Compound	Symmetry	Case	Functional	Remark	Result	experimental value
trigonal Zn₆S₂Se₃Te	P3m1	+4.5% shear strain between [0001] and [1-100]	PBE+D3(BJ)+U	-	effective mass of electrons 0.14 mₑ	-
tetragonal SiGeO₄	P-42₁m	-	AM05	-	heat of formation -2.2 eV per atom	-
orthorhombic TeSe	Imma	-	DFT-LDA	doubtful: it includes the strain energy of another functional's geometry	heat of formation 0.1 eV per atom	-
monoclinic InCoNb₂S₂	Pm	+1.5% biaxial strain in the (001) plane	GGA-PBE	-	distance from indium to the furthest atom in its first coordination sphere 2.913 Å; strain perpendicular to the (001) plane -1.327 %	-
monoclinic Nb₃Ta₂N₅	C2/m	-	GGA-PBEsol	-	electronic DOS in a window of about ±0.2 eV centered on the Fermi energy 0.398 states/eV per atom	-
Mn6GaAl	Cmmm	+1.6% biaxial strain in the (001) plane	GGA-PBEsol	-	volume 12 Å³/atom	-
orthorhombic Ti₃ZrSi₄	Pmmm	-	WC	doubtful: it includes the strain energy of another functional's geometry	heat of formation -0.6 eV per atom	-
AlCl3	-	sheet, +3% biaxial strain in its plane	PW91	-	elastic strain energy 8.439 meV/atom; mean in-plane 2D stress (positive = tensile) 1.455 N/m	-
tetragonal CaO₂	I4/mmm	-	DFT-LDA	doubtful: it includes the strain energy of another functional's geometry	heat of formation -2.3 eV per atom	formation enthalpy = -157.5 kcal/mol (CaC2 type, 298 K)
tetragonal Nb₂TaAsO₁₀	P4mm	-	GGA-PBE	-	effective mass of electrons 0.37 mₑ	-
rhombohedral AlGaSb₂	R3m	-2% biaxial strain in the (0001) plane	DFT-LDA	-	elastic strain energy 9.872 meV/atom; avg. in-plane stress (+ = tension) -2.720 GPa	-
cubic NiPdSi	F-43m	-	GGA-PBEsol	-	heat of formation -0.2 eV per atom	-
rock-salt CuCl	-	-	GFN1-xTB (tight binding)	-	B_0 85 GPa	CuCl (F-43m): bulk modulus = 38.1 GPa (powder, high-pressure neutron diffraction)
β-Ni₂ThP₂	-	-	SevenNet-l3i5 (machine-learned potential)	-	lowest optical phonon frequency at Γ (imaginary shown as negative) 67.41 cm-1	-
tetragonal SnCdS₂	I4/mcm	-	PET-MAD-S 1.6 (machine-learned potential)	-	heat of formation -0.1 eV per atom	-
orthorhombic Zr₂MgO₅	Cmcm	+1.5% biaxial strain in the (001) plane	GGA-PBEsol	-	distance from magnesium to the furthest atom in its first coordination sphere 2.251 Å; strain perpendicular to the (001) plane -1.002 %	-